Simulation summary

DFT (r2SCAN) predicts that TmIrGe (Pnma) has an unscreened Drude plasma frequency ħω_p of 2.58 eV, a minimum unscreened plasma energy over polarizations of 2.08 eV, a lowest bulk plasmon energy of 18.59 eV, a total solar absorptance of an opaque surface of 53 %, a visible light transmittance of a 10 nm film of 31 % and a hyperbolic bandwidth of 0.00 eV.

DFT (r2SCAN) gives VSi2 (I4/mmm) (remark: metallic, and in good metals electrons carry most of the heat) a B/G of 1.36, a longitudinal wave velocity of 8.85 km/s, a S-wave velocity VS of 5.39 km/s, a mean sound velocity vm of 5.96 km/s, a TD of 763 K and a lower limit of lattice thermal conductivity of 2.0 W m-1 K-1. In the lab, VSi2 (P6222) shows a transverse speed of sound of 5.535 km/s (ultrasonic) and a Debye temperature of 665 K (calorimetric, low-temperature specific heat). In the lab, VSi2 (P6422) shows a longitudinal speed of sound of 8.76 km/s (by ultrasonic measurement).

r²SCAN+rVV10 shifted to the HSE06 gap predicts that anti-Ruddlesden–Popper Bi2Ca4O has a computed offset of the absorption onset above the band gap of 0.32 eV, a photon energy hν at the 10 per micron onset of direct absorption of 2.18 eV, a direct absorption coefficient at 589 nm of 6.7 per μm and a theoretical maximum power conversion efficiency of a 0.5 μm thick solar cell from direct absorption of 21.7 %.

DFT (r2SCAN) gives CaPtGe (Pnma) an unscreened Drude plasma frequency ħω_p of 4.08 eV, a minimum unscreened plasma energy over polarizations of 3.28 eV, a lowest bulk plasmon energy of 13.74 eV, a plasmonic quality factor −ε1/ε2 at 633 nm of 0.38, a total solar absorptance of an opaque surface of 43 % and a visible light transmittance of a 10 nm film of 47 %.